r²SCANh predicts that pyrite-type NiS2 [Pa-3] has a bulk modulus K of 92 GPa. Experiment gives NiS2 (Pa-3) a bulk modulus of 109 GPa (vaesite, linear P-V fit to 4 GPa, static compression).
BLYP gives Mn2Al3Si3O11(OH)3 [No. 11] a bulk modulus K of 116 GPa.
PBE, under hydrostatic pressure predicts that Mn3O4 [I41/amd] has a bulk modulus K of 111 GPa. Measurements on it find a bulk modulus of 137 GPa (hausmannite, powder, isothermal, K' assumed 4, diamond anvil cell XRD).
r²SCANh gives rock-salt sodium iodide a bulk modulus K of 17 GPa. In the lab, it shows a bulk modulus of 14.86 GPa (rock salt, single crystal, 295 K, isothermal, converted from adiabatic, ultrasonic pulse).
HSE06+D3 predicts that tetragonal thallium indium selenide has a bulk modulus K of 34 GPa.
PBE+U predicts that yttrium iron garnet (Y3Fe5O12) has a bulk modulus K of 146 GPa. Experimentally, it has a bulk modulus of 163.97 GPa (garnet, cubic, 293 K, adiabatic, from single-crystal elastic constants, ultrasonic pulse).
r²SCAN, Reuss's bound at 300 K predicts that Mg10Si3O14(OH)4 [Pnn2] has a bulk modulus K of 144 GPa. As measured, Mg10Si3O14(OH)4 (superhydrous phase B, Pnnm) has a bulk modulus of 132 GPa (isothermal, P-V-T fit with K' fixed at 5.8, Au pressure scale, in situ X-ray diffraction).
rVV10 predicts that A15 niobium-three-tin has a bulk modulus K of 161 GPa. As measured, Nb3Sn (Pm-3n) has a bulk modulus of 160 GPa (300 K).
DFT (PBEsol) gives alpha-tungsten monoboride a bulk modulus K of 362 GPa. In experiments on it, the bulk modulus is 381 GPa (powder, radial X-ray diffraction in a diamond anvil cell to 36 GPa).
AM05 gives 211 MAX phase vanadium aluminium carbide a bulk modulus K of 185 GPa. As measured, it has a bulk modulus of 201 GPa (MAX phase).
r²SCAN+D4 predicts that siderite (iron(II) carbonate) has a bulk modulus K of 128 GPa. In experiments on FeCO3 (R-3c), the bulk modulus is 117 GPa (siderite, 300 K).
PBE0 predicts that Al [Fm-3m] has a bulk modulus K of 84 GPa. In the lab, it shows a bulk modulus of 76 GPa (polycrystal, average value).
revPBE+D3 predicts that half-Heusler HfNiSn [F-43m] has a bulk modulus K of 138 GPa.
r²SCANh predicts that villiaumite (sodium fluoride) has a bulk modulus K of 56 GPa. In the lab, it shows a bulk modulus of 46.5 GPa (NaCl structure, 298 K, adiabatic).
PBE+D3, Reuss's bound, as under hydrostatic pressure gives diopside (calcium magnesium disilicate) a bulk modulus K of 107 GPa. In the lab, it shows a bulk modulus of 113.5 GPa (clinopyroxene, 298 K).
optB86b-vdW gives orthorhombic chromium monoarsenide a bulk modulus K of 95 GPa.